Calculated properties

With PBE+D3(BJ), we obtain for trigonal NbV3S4Se4 (space group P3m1) a volume per atom of 18.4 Å³ per atom.
With GW (G₀W₀@PBEsol), we obtain for trigonal ordered CdS0.5Se0.5 (space group P3m1) (under 0.5 GPa) a theoretical smallest valence-to-conduction band gap at the same k-point of 1.405 eV.
Calculations on tetragonal LuNbO4 (space group I41/amd) with PBEsol yield a crystal density of 6.599 g/cm^3, a mean nearest-neighbour distance of 1.903 Å, a cell parameter a of 7.135 Å, a lattice parameter c of 6.561 Å and an average of the 8 shortest interatomic distances from the Lu site of 2.359 Å.
Calculations on tetragonal ordered Ge0.5Si2.5N4 (space group I-4) (+1% equibiaxial strain in (110)) with PBE (remark: doubtful) yield a hole effective mass (harmonic mean over directions) of 1.305 mₑ and a strain energy of 3.093 meV per atom.
With PBE, we obtain for diamond cubic Sn a volume per atom of 36.5 Å³ per atom. Measurements on Sn (Fd-3m) find a volume of 34.19 Å³/atom (diffraction).
With GW (G₀W₀@PBE), we obtain for trigonal ordered MoSe1.5Te0.5 (space group P3m1) (-0.75% equibiaxial strain in (0001)) (remark: doubtful) a theoretical smallest valence-to-conduction band gap at the same k-point of 1.589 eV. As measured, MoSe1.5Te0.5 (alloy, P63/mmc) has an optical gap of 1.42 eV (1 layer, photoluminescence peak).
With PBEsol, we obtain for a two-dimensional crystal of TaSe2 (uniaxially strained by +1.5% along a shortest lattice vector) a softest optical mode frequency at q = 0 (negative if unstable) of 133.9 cm-1.
Calculations on tetragonal BaYMn2O5 (space group P4/mmm) (-2.4% [001] uniaxial strain) with PET-OMat-S (machine-learned potential) (remark: not the ground state) yield a strain energy of 3.320 meV per atom and a uniaxial normal stress (compression negative) of -3.298 GPa.
With GFN1-xTB (tight binding), we obtain for GeSi7 (space group P-4m2) (-2% biaxial strain in the (001) plane) a theoretical band gap of 0.20 eV.
Calculations on cubic Ag2O (space group Pn-3m) with HSE06 yield a theoretical band gap of 1.12 eV. In the lab, Ag2O (Pn-3m) shows a band gap of 1.2 eV (approximate value).
Calculations on monoclinic Ru2CSi (space group P21) with PBEsol yield a volume per atom of 11.9 Å³ per atom.
Calculations on trigonal CdHgSSe (space group P3m1) (+1.5% [11-20] uniaxial strain) with PET-OMat-S (machine-learned potential) (remark: without LO-TO splitting) yield a highest phonon wavenumber at q = 0 (without LO–TO splitting) of 229 cm-1.
With BLYP, we obtain for SrSnBi2 (space group I4/mmm) (+1.6% uniaxial strain along [110]) (remark: doubtful: it relaxed to a cell whose proportions differ from the given one's by over 8%) a volume per atom of 37.8 Å³ per atom.
Calculations on TiW (space group Cmmm) (+1.6% biaxial strain in the (010) plane) with TPSS yield a theoretical band gap of 0.00 eV.
With PET-MAD-S 1.6 (machine-learned potential), we obtain for orthorhombic ZnCd2F2Br4 (space group Pmmm) a frequency of the highest optical mode at Γ in the computed cell of 583.5 cm-1 and a ΔE relative to the I4/mmm configuration of -9.598 meV per atom.
With B3LYP, we obtain for tetragonal Zr2TiSiO8 (space group I-4m2) ((001) plane strained biaxially by +2%, remaining dimensions unchanged) a theoretical band gap of 5.35 eV.
With AM05, we obtain for orthorhombic V2O5 (space group Pmmn) (remark: doubtful: it includes the strain energy of another functional's geometry) an E_f of -2.34 eV per atom. Measurements on V2O5 (Pmmn) find a formation enthalpy of -373 kcal/mol (298 K).
Calculations on AgAu2N (space group P4/mmm) (-1% biaxial strain in the (001) plane) with PBEsol yield a lattice parameter c of 4.359 Å, a crystal density of 11.44 g/cm^3, a mean nearest-neighbour distance of 2.099 Å, a d_max from N to its first coordination shell of 2.180 Å and a relative change in the (001) interplanar spacing of 0.643 %.
With MACE-MPA-0 (machine-learned potential), we obtain for TaSbO5 (space group P1) (P1 order with 67% unlike pairs) an E_f of -2.22 eV per atom.
With PBEsol, we obtain for MgCdZnO3 (space group P3m1) (+2% biaxial strain in the (11-20) plane) (remark: without LO-TO splitting) a highest phonon wavenumber at q = 0 (without LO–TO splitting) of 512 cm-1.
Calculations on orthorhombic ordered Hf0.5Zr0.5N (space group Pmmn) with MACE-MPA-0 (machine-learned potential) yield a ΔE relative to the P-6m2 configuration of -1.774 meV per atom.
With PBEsol, we obtain for orthorhombic TiNbS4 (space group Cmmm) an E_f of -1.11 eV per atom.
With PW91, we obtain for Fe2P (space group Fm-3m) (on the lattice of Ir2P) a theoretical band gap of 0.00 eV. Measurements on unstrained Fe2P (P-62m) find a band gap of 0 eV (metallic, no gap).
Calculations on Ca3CTe (space group Pm-3m) (-1.5% uniaxial strain along [001]) with PBE0 yield a theoretical band gap of 0.00 eV.
Calculations on rhombohedral Ga2S3 (space group R-3) with PBE yield a crystal density of 4.033 g/cm^3, a mean nearest-neighbour distance of 2.452 Å, a cell parameter a of 6.176 Å, a lattice parameter c of 17.62 Å and an average of the 6 shortest interatomic distances from the Ga site of 2.486 Å. When Ga2S3 (monoclinic, Cc) is measured, the density is 3.7 g/cm³ (298 K).
Calculations on monoclinic Ru4Ni4Ge3Si5 (space group Pm) with PBEsol yield a mean distance between the Ru site and its first-shell neighbors of 2.505 Å.
With PBEsol, we obtain for PbSi5C3Ge3 (space group P3m1) (+0.75% uniaxial strain along [1-100]) a cell parameter a of 3.611 Å, a lattice parameter c of 18.00 Å, a crystal density of 4.939 g/cm^3, a mean nearest-neighbour distance of 2.085 Å, a shortest Si nearest-neighbour distance of 1.871 Å and a d_max from Si to its first coordination shell of 2.375 Å.
With vdW-DF-cx, we obtain for MgBi2TiS6 (space group R3) a hole effective mass (harmonic mean over directions) of 0.672 mₑ.
With WC, we obtain for a sheet of SrGeO2 (remark: doubtful: the pseudopotential, basis or grid may have caused an error) a theoretical band gap of 2.78 eV.
With PBE, we obtain for orthorhombic MnFeCoNi (space group Pmm2) (remark: not the ground state) an electronic DOS in a window of about ±0.2 eV centered on the Fermi energy of 1.149 states/eV per atom, a mean magnitude of the group velocity on the Fermi surface of 2.361 10⁵ m/s, a near-EF spin polarization of 34.54 % and a max. atomic spin moment ms of 2.125 Bohr magnetons.
With PBE+D3(BJ), we obtain for 1T-HfSe2 (space group P-3m1) a softest optical mode frequency at q = 0 (negative if unstable) of 97.94 cm-1.
With PET-OMAD-S (machine-learned potential), we obtain for CdZn2S3 (space group P3m1) a volume per atom of 21.0 Å³ per atom.